First-principles data

Crystal & Space group & Case & Functional & Remark & Volume [Å³/atom] & expt. \\
\hline
GaAl3P2N6 & P3m1 & - & PBE & - & 11.3 & - \\
NiAuSn8 & C222, #21 & +2% (001) biaxial strain & PBE & - & 26.0 & - \\
Bi2Se2ICl & Pmn21 & - & MACE-MPA-0+D3(BJ) (machine-learned potential) & doubtful: it relaxed to a cell whose proportions differ from the given one's by over 8% & 31.0 & - \\
Ag3SnP7 & P2_1/m, #11 & - & PET-MAD-S 1.6 (machine-learned potential) & - & 20.2 & volume 19.82 Å³/atom (diffraction) \\
ordered HgSe0.5Te0.5 & R3m, #160 & +2% (10-10) biaxial strain & PBEsol & - & 32.2 & - \\
CaCl2 & Fm-3m, #225 & - & PBEsol & - & 24.3 & CaCl2 (Pnnm): volume 28.09 Å³/atom (diffraction) \\
beta-NiMn & - & - & MEAM (force field) & - & 11.7 & volume 13.23 Å³/atom (diffraction) \\
Ga2Al3BP6 & P3m1 & - & PBE & - & 19.4 & - \\
Ba2Bi2O5 & P2_1/c, #14 & - & MACE-MPA-0 (machine-learned potential) & - & 20.2 & - \\
Sr2TiNbO6 & P4/mmm, #123 & - & PBE & - & 12.9 & - \\
B2 TiPt & - & - & TPSS & - & 15.8 & volume 16.26 Å³/atom (diffraction) \\
PdPtNi & P3m1 & - & EAM (force field) & - & 13.6 & - \\
Al4PAs2Sb & Pm, #6 & - & PBEsol & - & 23.7 & - \\
K4Na4SiGe3As8 & C2, #5 & -2.4% (001) biaxial strain & PBE & - & 28.3 & - \\
ordered MoS1.25Se0.75 & Cm, #8 & -3.6% (100) biaxial strain & PET-MAD-S 1.6+D3(BJ) (machine-learned potential) & - & 17.7 & - \\
antiperovskite Ca3SnO & Pm-3m & - & PET-MAD-S 1.6 (machine-learned potential) & - & 22.4 & volume 22.59 Å³/atom (diffraction) \\
gamma-TiAl & - & +1.2% (100) biaxial strain & PBEsol & - & 16.0 & - \\
Ba2PdO3 & Immm & +1.5% biaxial strain in the (001) plane & LDA & - & 17.0 & unstrained Ba2PdO3 (Immm): volume 17.39 Å³/atom (diffraction) \\
cubic LaGaO3 & - & - & MACE-MPA-0 (machine-learned potential) & - & 12.0 & LaGaO3 (Pnma): volume 11.74 Å³/atom (diffraction) \\
LiO8 & C2/m, #12 & +2% (001) biaxial strain & PBE+D3(BJ) & - & 10.7 & - \\
MoRuSi & F-43m, #216 & - & r2SCAN & - & 16.1 & - \\
YSc2InN4 & C2/m & - & LDA & - & 12.1 & - \\
HfTi3O8 & Immm & +1% uniaxial strain along [010] & GFN1-xTB (tight binding) & - & 9.8 & - \\
MgSeO4 & Cmcm, #63 & +3% (001) biaxial strain & PBEsol+D3(BJ) & - & 12.4 & - \\